RhSb2 (Pnnm) by r2SCAN meta-GGA => mean atoms-in-molecules (AIM) basin volume for Rh 19.0 Å3, mean atoms-in-molecules (AIM) basin volume for Sb 23.9 Å3
orthorhombic Ba2NiH6 (Cmce, orthorhombic) by r2SCAN meta-GGA => volume per atom 13.7 Å³ per atom
tetragonal TlAgCaF6 (P42nm, tetragonal) by r2SCAN meta-GGA => r2SCAN E_g w/o SOC 1.24 eV
triclinic CsPb2InBr8 (P-1, triclinic) by r2SCAN+rVV10 => 5p orbital population per Cs atom (occupied states) 6.0, normalized first moment of the occupied Cs 5p projected density of states about the VBM -6.70 eV, 6s orbital population per Pb atom (occupied states) 2.0, normalized first moment of the occupied Pb 6s projected density of states about the VBM -6.35 eV, 6p orbital population per Pb atom (occupied states) 1.4, 5s orbital population per In atom (occupied states) 0.9
triclinic Co2B2O5 (P-1, triclinic) by GW (G0W0 from r2SCAN) => calculated E_g^dir 4.02 eV, calculated band gap including spin-orbit coupling 3.96 eV, Z factor at the valence band edge 0.69, QP weight at the CBM 0.68
orthorhombic ScPd4Pt (Cmmm, orthorhombic) by r2SCAN meta-GGA => density of states at the Fermi level 0.89 per eV per atom
cubic Na10YbSn12 (I-43m, cubic) by r2SCAN meta-GGA => volume per atom 30.5 Å³ per atom; vs experimental value: volume = 30.35 Å³/atom (diffraction)
Hf4Zr2In3C3 (C2/c) by r2SCAN meta-GGA => EFG tensor eigenvalue V_zz for Zr 4.75 ×10²¹ V/m², EFG asymmetry parameter η at the Zr site 0.03, Zr NQCC (absolute value) 20.2 MHz, max. NQR freq. (Zr) 6.07 MHz